{"compound": "TiU(100) slab", "space_group": "Pmma, no. 51", "method": "DFT (PBEsol)", "specific surface energy [J m-2]": 2.32}
{"compound": "Be4CMo2N4", "space_group": "R3m, no. 160", "method": "r2SCAN meta-GGA", "elastic shear modulus [GPa]": 192, "Young's modulus [GPa]": 466}
{"compound": "CMoV", "space_group": "P2_1/c, no. 14", "method": "r2SCAN meta-GGA", "volume per atom [Å³/atom]": 11.6}
{"compound": "RuB3", "space_group": "Pmmn", "method": "r2SCAN meta-GGA", "formation energy per atom [eV/atom]": -0.13}
{"compound": "LaO5RhSi", "space_group": "P2_12_12_1, no. 19", "system": "spin polarization neglected", "method": "r2SCAN meta-GGA", "formation energy per atom [eV/atom]": -2.61}
{"compound": "SrCu2F6", "space_group": "P21/c", "method": "r2SCAN meta-GGA", "ρ [g/cm³]": 4.53, "decomposition energy ΔEd (compound minus competing phases) [meV per atom]": 14, "cohesive energy of the solid [eV/atom]": 4.28}
{"compound": "Mn2Nb", "space_group": "P6_3/mmc, no. 194", "measured": "formation enthalpy = -45.04 kJ/mol (C14 Laves, MgZn2-type, 298 K, drop isoperibolic calorimetry in Ni bath)", "method": "r2SCAN meta-GGA", "formation energy per atom [eV/atom]": -0.06}
{"compound": "FNbO", "space_group": "P4/mmm, no. 123", "method": "r2SCAN meta-GGA", "remark": "the magnetic order is undecided", "total magnetic moment per atom [Bohr magnetons per atom]": 0.16}
{"compound": "N4WY2", "space_group": "Pc, no. 7", "method": "r2SCAN meta-GGA", "ρ [g/cm³]": 7.40, "decomposition energy ΔEd (compound minus competing phases) [meV per atom]": 63, "cohesive energy of the solid [eV/atom]": 6.42}
{"compound": "BiNiY", "space_group": "P4/nmm, no. 129", "method": "r2SCAN meta-GGA", "ρ [g/cm³]": 8.83, "decomposition energy ΔEd (compound minus competing phases) [meV per atom]": 153, "cohesive energy of the solid [eV/atom]": 4.29, "total DOS at the Fermi energy [per eV per atom]": 0.25}
{"compound": "B3C2N3", "space_group": "R-3c, no. 167", "method": "r2SCAN+rVV10", "ρ [g/cm³]": 2.28, "decomposition energy ΔEd (compound minus competing phases) [meV per atom]": 73, "cohesive energy of the solid [eV/atom]": 7.06}
{"compound": "Nd2Pd2Pb", "space_group": "P4/mbm", "method": "r2SCAN meta-GGA", "remark": "4f moments left out", "total magnetic moment per atom [Bohr magnetons per atom]": 0.00}